* fluorite-type Al2Au, +1.2% (001) biaxial strain: hybrid DFT (HSE06) calculated band gap 0.00 eV [lab value: unstrained Al2Au (Fm-3m): band gap 0 eV (a metal, no gap)]
* PbNb2GaSb2 (P-4m2), on the lattice of GeNb2GaSb2: hybrid DFT (HSE06) calculated band gap 0.00 eV
* GaNaO2 (R-3m): hybrid DFT (HSE06) calculated band gap 2.62 eV
* TiGeO4 (Cmmm), +1.5% uniaxial strain along [001]: rMS-RPBEl calculated band gap 1.48 eV
* A15 Fe (Pm-3n): hybrid DFT (HSE06) calculated band gap 0.00 eV [lab value: Fe (Im-3m): band gap 0 eV (a metal, no gap)]
* Co2LaGe2 (I4/mmm): HSE12s+SOC calculated band gap 0.00 eV
* PdNiTe4 (P2/m): N12-SX calculated band gap 0.00 eV
* Ga2BAs3 (I-4m2), +1.5% (001) biaxial strain: WC calculated band gap 0.61 eV
* HgNa2K2As2 (R-3m): mBEEF calculated band gap 1.27 eV
* SrIrNiP2 (I-4m2): hybrid DFT (HSE06) calculated band gap 0.00 eV
* Pb6S5Se (C2/m): PBEsol0 calculated band gap 1.19 eV
* Cu3CaB (P-6m2): DFT (PBEsol) calculated band gap 0.00 eV
* ZrTaGa (Imma): hybrid DFT (HSE06) calculated band gap 0.00 eV
* In2ZnSe4 (P-42m), -1% (001) biaxial strain: HISS calculated band gap 2.31 eV [lab value: unstrained In2ZnSe4 (defect chalcopyrite, I-4): band gap 1.82 eV (photoelectric)]
* NiCoYLaSe6 (R3): hybrid DFT (HSE06) calculated band gap 0.00 eV
* La6InAgZn4 (I4/mmm), -1.2% uniaxial strain along [001]: HSE12 calculated band gap 0.00 eV
* 3R-MoTe2, +1.5% (0001) biaxial strain: DFT (LDA) calculated band gap 0.58 eV [lab value: unstrained MoTe2 (phase not stated): band gap 1.0 eV (layer-type structure)]
* SnHfS4 (R3m): HSE06+D3(BJ) calculated band gap 0.92 eV
* Ge3C (R-3m), (0001) in-plane biaxial strain of +2.4%, no out-of-plane cell relaxation: HISS calculated band gap 0.00 eV
* Ba2CoI6 (C2/m): hybrid DFT (HSE06) calculated band gap 2.02 eV
* Ta4Pt (Fmmm): r²SCAN+D3(BJ) calculated band gap 0.00 eV
* PtZr2Se3STe2 (Cm): HSE06+D3(BJ) calculated band gap 0.70 eV
* Bi4TeSe5 (Cm): HSE06+D3(BJ) calculated band gap 0.45 eV
* SiTe (Cmc21): hybrid DFT (HSE06) calculated band gap 1.01 eV [lab value: SiTe (amorphous): optical gap 1.24 eV (mobility edge to mobility edge transition, pump-probe reflectivity)]
* SnK2F6 (P-31m): SG4 calculated band gap 5.47 eV
* Al6P5As (P3m1), at 1 GPa: HSE03 calculated band gap 1.77 eV
* Sn2AuPd3 (P-3m1): HISS calculated band gap 0.00 eV
* Al2In2NAs3 (Amm2): hybrid DFT (HSE06) calculated band gap 0.00 eV
* PbSnGe2 (Pmc21), (001) in-plane biaxial strain of +1.6%, no out-of-plane cell relaxation: hybrid DFT (HSE06) calculated band gap 0.00 eV
* Ga2InP2Sb (Cm): hybrid DFT (HSE06) calculated band gap 1.15 eV
* Zr4Si3GeTe2Se2 (Fmm2): DFT (r2SCAN) calculated band gap 0.00 eV
* InLaO3 (P63/mmc), +2.4% (0001) biaxial strain: WC calculated band gap 2.23 eV